Calculated properties

ordered Mg$_{0.75}$Zn$_{0.25}$O (Pm$\bar{3}$m) (under uniaxial strain of +2.4% in the [111] direction) was studied in LDA+U, where its theoretical band gap equals 2.70 eV.

GaAlBN$_{3}$ (P3m1) was studied in WC, where its theoretical band gap equals 3.10 eV.

Within HSE06@PBE, silicon(IV) oxide (I$\bar{4}$) is found to have a theoretical band gap of 7.44 eV. As measured, SiO2 (phase not stated) has a band gap of 8.6 eV.

Within PBEsol, WMo2N3 (C2/m) (-2.4% uniaxial strain along [001]) is found to have a theoretical band gap of 0.00 eV.

sodium manganese(III) oxide (P$\bar{1}$) (at p = 4.5 GPa) was studied in AM05, where its theoretical band gap equals 1.20 eV.

Within GW (G₀W₀@PBE), h-magnesium monoxide is found to have a theoretical band gap of 5.48 eV. Experimentally, MgO (rock-salt, Fm-3m) has a band gap of 7.8 eV (approximate).

Within r2SCAN, Hf$_{2}$GeO$_{6}$ (P$\bar{3}$m1) (cell parameters taken from Hf$_{2}$SnO$_{6}$) is found to have a theoretical band gap of 2.19 eV.

MgZn2O3 (C222) was studied in PBE, where its theoretical band gap equals 1.46 eV. Measurements on MgZn2O3 (alloy, P63mc) find a band gap of 3.99 eV (film, optical transmission).